Simulation summary

When Y2MnPt4As3 (P-4m2) is calculated with mBEEF, the net magnetic moment μ is 0.46 Bohr magnetons per atom.

We ran DFT-LDA on monoclinic MgSiO3 (P2_1/c, No. 14) and found that its effective mass of electrons is 0.43 m₀.

When WPt2Co (Cmcm) (at 4 GPa) is calculated with HSE06 hybrid DFT, the net magnetic moment μ is 0.70 Bohr magnetons per atom.

When C6H21GaN3P (Cc) is calculated with r2SCAN+D3(BJ), the effective mass of electrons is 1.00 m₀.

We ran DFT (PBEsol) on trigonal intermetallic CoNiRu (P3m1, No. 156) and found that its net magnetic moment μ is 0.59 Bohr magnetons per atom.

When orthorhombic VMo3B4 (vanadium molybdenum boride) (Cmc2_1, No. 36) (40% unlike-species pairs, Cmc21 ordering) is calculated with r2SCAN-L, the density of states within about 0.4 eV of the Fermi energy is 0.525 states/eV per atom.

In the lab, unstrained Sb2Te3 (R-3m) shows a volume of 31.97 Å³/atom (302 K, diffraction). When rhombohedral Sb2Te3 (R-3c, No. 167) ([1-100] axis strained uniaxially by +1%) is calculated with r2SCANh, the volume is 36.5 Å³ per atom.

When tetragonal intermetallic Fe8Sn (I4/mmm, No. 139) is calculated with DFT (PBEsol), the density of states within about 0.2 eV of the Fermi energy is 0.976 states/eV per atom, the electron spin polarization in an energy window around E_F is -26.26 % and the max. atomic spin moment m_s is 2.287 μ_B.

We ran MACE-MPA-0 (machine-learned potential) on rhombohedral Hf2FeN (hafnium iron nitride) (R-3m, No. 166) and found that its bulk modulus B_0 is 125 GPa.

We ran MS1 on tetragonal UFe2P2 (uranium iron phosphide) (P4/nmm, No. 129) and found that its density of states within about 0.2 eV of the Fermi energy is 0.848 states/eV per atom, its electron spin polarization in an energy window around E_F is 38.56 % and its max. atomic spin moment m_s is 0.267 μ_B.

When Ni12AlSi3 (P4/mmm) is calculated with SevenNet-0 (machine-learned potential), the formation energy per atom is -0.45 eV atom⁻¹.

When tetragonal intermetallic MgCoPtIn (P4/mmm, No. 123) is calculated with DFT (PBEsol), the density of states within about 0.4 eV of the Fermi energy is 0.753 states/eV per atom.